Calculated properties

r2SCAN predicts that bismuth triselenide (P-42_1c) has a V/N of 33.9 Å3/atom. Experiment gives Bi2Se3 (R-3m) a volume of 28.38 Å³/atom (diffraction).
PBEsol gives Cd2AsI (I-42d) (at 1 GPa) a V/N of 32.0 Å3/atom.
PET-OMAD-S (machine-learned potential) gives HfSi (Cmcm) a V/N of 16.7 Å3/atom. Experimentally, HfSi (Pnma) has a volume of 16.97 Å³/atom (diffraction).
SCC-DFTB (tight binding) gives 2H-elemental silicon (+1.5% (0001) biaxial strain) a V/N of 20.9 Å3/atom. In the lab, unstrained Si (Fd-3m) shows a volume of 20.02 Å³/atom (diffraction).
PBEsol gives Li2TlAsBr6 (R-3) a V/N of 29.7 Å3/atom.
HSE06 predicts that YAgOS (R-3m) has a V/N of 17.4 Å3/atom.
PET-OMat-S (machine-learned potential) predicts that NbZnPt2 (P4/mmm) has a V/N of 15.8 Å3/atom.
PBEsol gives BeCdZn2Se4 (R3m) a V/N of 22.3 Å3/atom.